C28H12F4N4O2S2 (#2) (P = 2 GPa) was studied in r2SCAN+D4, where its V/N equals 9.9 Å³ per atom. In experiments on C28H12F4N4O2S2 (P-1) at ambient pressure, the volume is 11.58 Å³/atom (298 K, diffraction).
Within GFN1-xTB (tight binding), AlB4N5 (#82) (ε = +3% along [001], all other strain components zero) is found to have a calculated band gap E_g of 4.42 eV.
palladium cobalt germanide (PdCo2Ge2) (#127) was studied in r²SCAN, where its a equals 6.824 Å, its lattice constant c equals 2.720 Å, its ρ equals 9.689 g/cm³ and its average nearest-neighbor distance equals 2.440 Å.
Within HSE06, In2Si2O7 (#11) (ε = +1.5% along [100], all other strain components zero) is found to have a calculated minimum vertical band gap of 4.278 eV.
C20H14S2 (#14) (P = 3 GPa) was studied in DD-RSH-CAM, where its calculated band gap E_g equals 2.13 eV.
ordered Al0.5In0.5Bi2Se4 (#10) was studied in LDA, where its electronic density of states near the Fermi level (within about 0.4 eV) equals 0.385 states/eV per atom.
Within PBEsol, Sr2ZrO2Te2 (#139) (remark: doubtful) is found to have an average electronic part of the relative permittivity of 9.329 and a mean long-wavelength refractive index of 3.054.
Within HSE06, ordered SrNiSn0.5Si1.5 (#8) (-0.75% uniaxial deformation along [100]) is found to have a calculated band gap E_g of 0.00 eV.
the Ta-Mo-Cr compound TaMo6Cr (#8) was studied in PBEsol, where its formation enthalpy equals -0.02 eV/atom.
Within HSE03+SOC, the Au-Cu-Sn compound Au2CuSn4 (#166) (in the Au2AgSn4 lattice) is found to have a calculated band gap E_g of 0.00 eV.
C16H12N8O2 (#2) was studied in r2SCAN+D3(BJ), where its reciprocal of the direction-averaged inverse hole effective mass equals 2.992 m₀.
Within TASK, AsCl5 (#12) (P = 1 GPa) (remark: doubtful) is found to have a reciprocal of the direction-averaged inverse hole effective mass of 1.402 m₀.
Within SevenNet-0 (machine-learned potential), the Sc-Li-Sn compound ScLi4Sn (#216) is found to have an isotropic shear modulus μ (Hill approximation) of 9.26 GPa, a modulus of elasticity (Hill average) of 25.85 GPa, an elastic constant C11 of 50.85 GPa, an elastic constant C12 of 36.47 GPa, an elastic constant C44 of 10.97 GPa and a Poisson's ratio (Hill) of 0.396.
Within HSEsol, CrCoPt6 (P4mm) (-2% biaxial strain in the (001) plane) is found to have a magnetic moment per atom of 0.00 Bohr magnetons per atom.
TiWAl10 (P312) (+1.5% biaxial strain in the (0001) plane, other dimensions held) was studied in HSE06 (remark: doubtful), where its magnetic moment per atom equals 0.10 Bohr magnetons per atom.
magnesium scandium nitride (MgSc2N) (#194) was studied in vdW-DF, where its electronic density of states near the Fermi level (within about 0.2 eV) equals 1.035 states/eV per atom.
SnZnSeTe (R3m) was studied in LDA (remark: doubtful: it includes the strain energy of another functional's geometry), where its formation enthalpy equals -0.25 eV/atom.
TeO2 (Ima2) (+3% shear strain between [001] and [100]) was studied in r²SCAN, where its CBM effective mass equals 0.55 m₀.
Within HISS, the Ba-Eu-Ir-Zn compound BaEuIrZn6 (#156) (in the BaCaIrZn6 lattice) is found to have an electronic density of states near the Fermi level (within about 0.2 eV) of 0.394 states/eV per atom, a spin polarization near E_F of 4.57 % and a maximum local spin moment of 7.001 Bohr magnetons.
TaMoWReSe8 (#25) was studied in vdW-DF, where its formation enthalpy equals -0.46 eV/atom.
ordered Ga2Si0.75Ge0.25O (#5) ((100)-plane biaxial strain: -3%) was studied in r²SCAN, where its longest Ga–neighbour distance in the first coordination sphere equals 2.051 Å and its (100) out-of-plane strain equals 2.436 %.
chromium platinum fluoride (CrPtF6) (#2) ((100)-layered antiferromagnetic order) was studied in PBEsol, where its maximum local spin moment equals 2.389 Bohr magnetons.
Within HSE06, La2Ir3CuGa4 (P-4m2) (-1% biaxial strain in the (110) plane) is found to have a calculated band gap E_g of 0.00 eV.
Within MS-PBEl, nickel palladium silicide (NiPdSi) (#129) is found to have an electronic density of states near the Fermi level (within about 0.2 eV) of 0.135 states/eV per atom.